At the rMS-RPBEl level, LiZrPdAl (P42/mmc) shows a N(E) within ~0.4 eV of EF of 0.448 states/eV per atom and a ΔE relative to the F-43m configuration of 146.0 meV per atom.
According to GGA-PBEsol, In2NaAgTe4 (Amm2, orthorhombic) has a ΔE relative to the I-42m configuration of 8.172 meV per atom.
According to HSE, HgCa3O (Pm-3m, cubic) (keeping the Ca3ZnO lattice) (remark: doubtful) has a transverse elastic wave velocity in the polycrystal of 2.872 km s⁻¹ and a ΘD (elastic) of 333.4 K.
According to EAM (force field), Pd4Ag5 (Immm) (+1.5% biaxial strain in the (100) plane) has an E_strained − E_unstrained of 4.198 meV per atom and an average in-plane stress (tensile positive) of 2.774 GPa.
According to MACE-MPA-0+D3(BJ) (machine-learned potential), In2ZnGeO6 (R3, rhombohedral) (ε_[0001] = -0.8%, uniaxial) has an E_strained − E_unstrained of 0.381 meV per atom and an applied uniaxial stress (σ > 0 for tension) of -1.338 GPa.
According to r²SCAN, ScLiSe2 (P3m1, trigonal) has a conduction-band effective mass of 0.94 m0.
According to PET-OMat-S (machine-learned potential), Ga5CdFe (Ama2, orthorhombic) has a mean atomic volume of 16.8 A^3/atom.
At the GGA-PBEsol level, AlCr6Si (P4/mmm, tetragonal) (remark: doubtful) shows a heat of formation of -0.06 eV/atom.
According to r²SCAN, PbAlPd2 (P2_1/c, monoclinic) has a density of 10.12 g cm⁻³, a mean nearest-neighbour (NN) spacing of 2.581 angstrom, a unit-cell parameter a of 7.328 angstrom, a unit-cell parameter b of 6.618 angstrom, a c-axis length of 6.053 angstrom and an angle between the a and c axes of the conventional cell of 90.45 deg.
According to rev-vdW-DF2, ordered AlSe0.5S0.5 (P-6m2, hexagonal) has a mean atomic volume of 23.4 A^3/atom.
Measurements on W2Ba3O9 (R-3c) at ambient pressure find a volume of 14.80 Å³/atom (diffraction). At the MACE-MPA-0+D3(BJ) (machine-learned potential) level, W2Ba3O9 (R-3m, rhombohedral) (under 1.5 GPa pressure) shows a mean atomic volume of 14.4 A^3/atom.
At the PET-OMAD-S (machine-learned potential) level, AgRhMg5 (P4/mmm, tetragonal) (remark: without LO-TO splitting) shows a highest phonon wavenumber at q = 0 (without LO–TO splitting) of 300 cm⁻¹.
At the GGA-PBEsol level, Ga2CoHf6 (P-62m, hexagonal) (under 8 GPa pressure) shows a mean atomic volume of 17.7 A^3/atom.
At the HSE level, Zn4P6N12S (I-43m, cubic) (ε_[111] = -3%, uniaxial) shows a conduction-band effective mass of 1.23 m0.
At the r2SCAN+D3(BJ) level, beta-oxygen (O) (under biaxial strain of +1% in the (0001) plane) shows a maximum local spin moment of 0.661 Bohr magnetons, an E_strained − E_unstrained of 0.095 meV per atom and an average in-plane stress (tensile positive) of 0.079 GPa.
At the r²SCAN level, CdAu2GeS4 (Pmn2_1, orthorhombic) (under biaxial strain of -1.6% in the (100) plane) shows a maximum first-shell bond length around cadmium of 2.940 angstrom and a strain perpendicular to the (100) plane of 1.246 %.